Computed values

crystal & space group & system & functional & Poisson's ratio from the Hill-averaged bulk and shear moduli & aggregate compressional wave velocity VP [km s⁻¹] & polycrystalline shear wave velocity [km s⁻¹] & Debye temperature from elastic wave velocities [K] & experimental value \\
\hline
TaAgInSn & Pmmm, No. 47 & - & DFT (PBEsol) & 0.375 & 3.788 & 1.694 & 212.3 & - \\
ScCu4Al & F-43m & - & WC & 0.287 & 5.946 & 3.250 & 453.2 & - \\
AlTiZnGa & Pmmm, No. 47 & - & DFT (PBEsol) & 0.216 & 6.187 & 3.722 & 500.5 & - \\
Ni2AuGa & Cmmm, No. 65 & - & DFT (PBEsol) & 0.370 & 4.573 & 2.076 & 297.1 & - \\
LuNbO4 & F-43m, No. 216 & - & HSE06 hybrid DFT & 0.426 & 5.405 & 1.942 & 209.7 & - \\
ZrPt4Sn & F-43m, No. 216 & - & DFT-LDA & 0.355 & 4.488 & 2.125 & 276.8 & - \\
TiOsTe & F-43m, No. 216 & - & r2SCAN meta-GGA & 0.327 & 5.024 & 2.550 & 317.4 & - \\
Mg3HgS4 & P-43m, No. 215 & - & DFT (PBEsol) & 0.365 & 4.771 & 2.203 & 259.1 & - \\
MgHg3S4 & P-43m & - & DFT-LDA & 0.386 & 3.640 & 1.567 & 183.0 & - \\
Na6OTe2 & Fm-3m, No. 225 & - & DFT (PBEsol) & 0.264 & 3.371 & 1.909 & 217.6 & - \\
TiHfB2 & Amm2, No. 38 & - & DFT (PBEsol) & 0.167 & 7.066 & 4.466 & 646.8 & - \\
CdO & Pm-3n & - & DFT-LDA & 0.436 & 4.480 & 1.505 & 190.2 & CdO (NaCl structure, Fm-3m): Debye temperature = 255 K (diffraction, divalent-ion scattering factors, X-ray Debye-Waller factors) \\
vacancy-ordered double perovskite Cs2ZrBr6 & - & - & DFT (PBEsol) & 0.269 & 2.091 & 1.176 & 119.2 & - \\
CoAl & R-3m, No. 166 & - & DFT (PBEsol) & 0.236 & 7.534 & 4.427 & 652.1 & CoAl (Pm-3m): Debye temperature = 630 K (calorimetric, adiabatic low-temperature calorimetry) \\
NbPtCu4 & F-43m, No. 216 & - & HSE06 hybrid DFT & 0.297 & 5.200 & 2.793 & 395.1 & - \\
Sc2ZrIn & Pmm2 & - & DFT (PBEsol) & 0.270 & 4.888 & 2.744 & 323.1 & - \\
TaIr7 & Fm-3m, No. 225 & - & BEEF-vdW & 0.242 & 5.231 & 3.052 & 409.2 & - \\
CsCl-type CsI & - & at 0.5 GPa & r2SCAN meta-GGA & 0.253 & 2.407 & 1.383 & 126.5 & CsI (CsCl structure, Pm-3m) at ambient pressure: longitudinal speed of sound = 2.212 km/s (polycrystal, derived from elastic constants and density, VRH average), transverse speed of sound = 1.267 km/s (polycrystal, derived from elastic constants and density, VRH average), Debye temperature = 128 K (calorimetric, near 0 K, low-temperature specific heat); CsI (CsCl type, Pm-3m) at ambient pressure: Poisson's ratio = 0.26 \\
Sr4Zr3PbO12 & Im-3m, No. 229 & - & BEEF-vdW & 0.258 & 6.531 & 3.732 & 501.3 & - \\
Y3InN & Pm-3m, No. 221 & - & r2SCAN meta-GGA & 0.197 & 5.598 & 3.438 & 401.6 & - \\
ZrRuRhZn & Pmmm, No. 47 & - & DFT (PBEsol) & 0.328 & 5.476 & 2.773 & 376.0 & - \\
CaMgLa2 & Pmm2, No. 25 & - & DFT (PBEsol) & 0.286 & 3.108 & 1.702 & 177.5 & - \\
cubic perovskite CsMgCl3 & - & - & DFT (PBEsol) & 0.244 & 4.345 & 2.527 & 283.9 & - \\
Tl2NaRhF6 & Fm-3m, No. 225 & - & DFT (PBEsol) & 0.321 & 3.310 & 1.701 & 229.2 & - \\
Pd2CoNi & C2/m, No. 12 & - & DFT (PBEsol) & 0.307 & 5.597 & 2.955 & 421.1 & - \\
LaPtSb & F-43m, No. 216 & - & DFT (PBEsol) & 0.347 & 3.796 & 1.838 & 208.2 & - \\
NbOsAs & F-43m, No. 216 & - & HSE12 & 0.327 & 5.572 & 2.824 & 363.2 & - \\
Ca4Zr3PbO12 & Im-3m & - & DFT (PBEsol) & 0.292 & 7.241 & 3.924 & 541.3 & - \\
Na4AuCl3 & Pm-3m & - & DFT (PBEsol) & 0.273 & 3.407 & 1.905 & 220.7 & - \\
Cr10MnCu & C2/m, No. 12 & - & DFT (PBEsol) & 0.273 & 6.888 & 3.849 & 571.0 & - \\
Fe2NiPd & Cmmm & - & DFT (PBEsol) & 0.293 & 5.932 & 3.208 & 464.9 & - \\
rock-salt TiC & Fm-3m, No. 225 & - & DFT (PBEsol) & 0.212 & 10.18 & 6.157 & 943.6 & Poisson's ratio = 0.199 (cubic, polycrystal, 293 K, isotropic average from single-crystal data), longitudinal speed of sound = 10.03 km/s (298 K), transverse speed of sound = 6.1 km/s (ceramic, 96% dense, pulse-echo ultrasonic), Debye temperature = 841 K \\